Calculations on WNbGeSi3 (P4mm) with DFT-r2SCAN (remark: without LO-TO splitting) yield a highest Γ-point phonon frequency of 415 cm-1.

With DFT-r2SCAN, we obtain for Ti2AlN MAX phase ((0001)-plane biaxial strain: +2.4%) an average DOS within approximately ±0.2 eV of the Fermi level of 0.466 states/eV per atom, an E_strain of 15.50 meV/atom and a direction-averaged in-plane stress σ_ip (positive for tension) of 7.815 GPa.

With PBEsol+SOC, we obtain for fcc iridium (No. 225) (uniaxial ε_[001] = +3.6%, ε_⊥ = 0) a calculated band gap of 0.00 eV. Experiment gives unstrained Ir (fcc, Fm-3m) a band gap of 0 eV (a metal, no gap).

Calculations on HfZrN2 (No. 123) with MACE-MPA-0 (machine-learned potential) yield an E_form of -1.78 eV atom⁻¹.

With revTPSS, we obtain for KMgBi (P4/nmm) (remark: doubtful) a hole effective mass m_h* harmonically averaged over directions of 0.169 m_e.

Calculations on delafossite copper(I) aluminate (No. 166) with DFT-PBEsol yield a bulk modulus K of 182 GPa. Experiment gives CuAlO2 (R-3m) a bulk modulus of 200 GPa (high-pressure X-ray diffraction).

With DFT-PBE, we obtain for NaCl-type barium monoselenide a volume per atom of 36.9 Å3/atom. In the lab, BaSe (Fm-3m) shows a volume of 35.94 Å³/atom (diffraction).

Calculations on LiYS2 (No. 166) with HSE06@PBE yield a calculated direct gap E_g,dir of 4.048 eV.